Computed values

DFT-r2SCAN run on Al4Cu3 (space group R-3m), (11-20) facet, 4.2 Å film (remark: doubtful) finished: density of states within about 0.2 eV of the Fermi energy = 0.537 states/eV per atom
DFT-r2SCAN run on La3Pt2Si4 (space group C2/m), neutral V(Pt), 27-atom cell finished: mean outward relaxation of the nearest neighbours around the defect = 0.067 angstrom, maximum atomic displacement in the host lattice = 0.080 angstrom
DFT-PBEsol run on Pb2TiSnO6 (space group P4/mmm) finished: Hill shear modulus = 90.95 GPa, aggregate Young's modulus Y (VRH) = 233.0 GPa, elastic stiffness c11 = 301.7 GPa, elastic stiffness c12 = 121.6 GPa, elastic stiffness c13 = 113.3 GPa, elastic stiffness c33 = 297.0 GPa
DFT-r2SCAN run on CrB-type SiY finished: density of states within about 0.4 eV of the Fermi energy = 0.490 states/eV per atom
r2SCAN+rVV10 run on Ag2CdGeS4 (space group Pna2_1), Pb(Ge), 1 in 4 finished: ΔE_sub = 1.13 eV
DFT-PBEsol run on GeSi3C3Sn (space group P1) finished: density of states within about 0.4 eV of the Fermi energy = 0.176 states/eV per atom
DFT-PBEsol run on AsBaFMg, (100) thin film, about 11 Å thick (on the ordered crystal's own axes) finished: ionisation energy = 3.81 eV
HISS run on AsGa4In3Sb6 (space group Cm), neutral In(Sb) (site 1 of 6), 42-atom cell (remark: doubtful: the moment doesn't fit the electron count, so bands are partly filled on this k-mesh) finished: computed energy gap between occupied and unoccupied states = 0.000 eV, total spin magnetic moment of the cell = 1 Bohr magnetons, largest local spin magnetic moment μ_spin = 0.090 Bohr magnetons
DFT-PBEsol run on CHfN2Ti2 (space group P-3m1), S(N) (site 3 of 3), 1 in 16 finished: density of states within about 0.4 eV of the Fermi energy = 0.342 states/eV per atom
r2SCAN+D3(BJ) run on GaS (space group R-3m) finished: unit-cell parameter a = 3.587 angstrom, c = 23.24 angstrom; vs observed: a = 3.605, c = 23.45 Å (3-layer polytype, powder X-ray diffraction)
TASK run on YMoN3 (space group P21/m), (010) surface, 7.3 Å film finished: computed bandgap energy = 1.85 eV
SCAN+rVV10 run on Mg7Zn (space group P-6m2), neutral Mg-on-Zn antisite, 48-atom cell, Zn-rich (remark: doubtful: it includes the strain energy of another functional's geometry) finished: formation energy = 0.13 eV